Benchmark for NdNi5Sn (P63/mmc)

Lattice constant c: calculated: GGA-PBE 19.7 Å | expt.: 19.753 Å (14.8 K, neutron powder diffraction); 19.763 Å; 19.73 Å (CeNi5Sn type)
Lattice constant a: calculated: GGA-PBE 4.917 Å | expt.: 4.923 Å (CeNi5Sn type); 4.911 Å (14.8 K, neutron powder diffraction); 4.923 Å